Calculated properties

Mg4VO5 [No. 12] | r2SCAN+U+rVV10 | cell volume per atom: 9.4 Å3/atom
LiCa2Cu2 [No. 65] | r2SCAN+rVV10 | cell volume per atom: 23.6 Å3/atom
Ti2TaSn [No. 225] | r2SCAN | cell volume per atom: 17.8 Å3/atom
ordered Mg0.25Zn0.75S [No. 215] | r2SCAN | cell volume per atom: 20.3 Å3/atom
Y2Au3Al5 [Ibam] | r2SCAN | cell volume per atom: 19.4 Å3/atom
Nb3VSe6 [P6322] | r2SCAN+rVV10 | cell volume per atom: 20.0 Å3/atom
β′-molybdenum(VI) oxide | r2SCAN+U | cell volume per atom: 13.4 Å3/atom; vs observed: volume = 13.18 Å³/atom (diffraction)
Cu8Os(BC2N2)(BC4N4)7(CN)N [No. 1] | r2SCAN | cell volume per atom: 15.7 Å3/atom
Ag20Au15Sn [No. 25] | r2SCAN | cell volume per atom: 17.5 Å3/atom
Gd2Ni2Sn [No. 71] | r2SCAN+rVV10 | cell volume per atom: 20.0 Å3/atom
zirconium monogermanide (ZrGe) [No. 63] | r2SCAN | cell volume per atom: 18.8 Å3/atom
Ti5In2Sb [I4/mmm] | r2SCAN | cell volume per atom: 18.3 Å3/atom
gamma-CuBr [F-43m] | r2SCAN+rVV10 | cell volume per atom: 22.1 Å3/atom; vs observed: volume = 23.03 Å³/atom (diffraction)
Cu3SbTe4 [No. 121] | r2SCAN+rVV10 | cell volume per atom: 27.4 Å3/atom
GaSnTe [R-3m] | r2SCAN+rVV10 | cell volume per atom: 32.2 Å3/atom
olivine MgMnGeO4 | HSE06 | cell volume per atom: 11.6 Å3/atom
rhombohedral BiAlO3 [R3c] | r2SCAN | cell volume per atom: 11.1 Å3/atom
CaFe6Al6 [No. 71] | r2SCAN | cell volume per atom: 14.2 Å3/atom
Sc4C2Br5 [No. 12] | r2SCAN+rVV10 | cell volume per atom: 21.2 Å3/atom
NbFeB [No. 189] | r2SCAN | cell volume per atom: 11.1 Å3/atom; vs observed: volume = 11.22 Å³/atom (diffraction)
ZrWSi [No. 62] | r2SCAN | cell volume per atom: 16.8 Å3/atom
Sc3AgN [C2/c] | r2SCAN | cell volume per atom: 17.1 Å3/atom
Ti6Ir7Al16 [Fm-3m] | r2SCAN | cell volume per atom: 15.2 Å3/atom
NH4BAsO4F [No. 9] | r2SCAN+rVV10 | cell volume per atom: 9.2 Å3/atom; vs observed: volume = 9.57 Å³/atom (293 K, diffraction)